Calculated properties

At the r²SCAN+U level, MnSiO3 (C2221, #20) shows a max. atomic moment of 4.06 μB, a magnetic polarization J of 0.00 T and an E(lowest non-FM order) − E(FM) of -40.8 meV per magnetic atom.

At the DFT (r2SCAN) level, NiPdGe (P4/nmm, #129) shows a magnetization M of 0.00 Bohr magnetons per atom.

At the r²SCAN+rVV10 level, LiCrVF6 (P42nm, #102) shows a formation energy of -3.16 eV atom⁻¹.

According to a study of an altermagnet's splitting in HSE06 (with r²SCAN's k-mesh correction), NiMnO2(OH)2 (Fdd2) (remark: from a coarse k-mesh) has an average altermagnetic spin splitting (HSE06) of 0.059 eV.

According to constrained RPA (on PBEsol's bands without spin), VCl2 (Fd-3m, #227) has a Hubbard parameter U of the frontier d bands in the constrained random-phase approximation of 3.2 eV, a JH (cRPA, frontier d bands) of 0.40 eV, a U/W (cRPA, frontier d bands) of 2.08 and an energy cost of moving an electron between two ions divided by the hopping broadening of its orbitals of 2.61.

At the DFT (r2SCAN) level, VReGe2As2 (P21/m, #11) shows a formation energy of -0.20 eV atom⁻¹.

At the r²SCAN+rVV10 level, CsGaS2-mC16 (C2/c, #15) shows a cell volume per atom of 30.1 Å³ per atom. Experimentally, CsGaS2 (C2/c) has a volume of 30.83 Å³/atom (diffraction).

At the hybrid DFT (HSE06) level, Sr2CaNbN3 (P21/m) shows a computed direct band gap of 1.57 eV.

According to DFT (r2SCAN), Ba2LaPuO6 (Fm-3m) has a cell volume per atom of 17.8 Å³ per atom.

According to DFT-PBEsol, Li3VO4 (I-42m, #121) has a computed band gap of 4.06 eV. Measurements on Li3VO4 (Pmn21) find an optical gap of 3.87 eV (single crystal, UV-visible transmission edge).

According to DFT (r2SCAN), V4IrPtB4 (Pmmm) (no spin) has a cell volume per atom of 10.2 Å³ per atom.

At the r²SCAN+U level, RuVO2F6 (Pc, #7) shows a cell volume per atom of 14.4 Å³ per atom.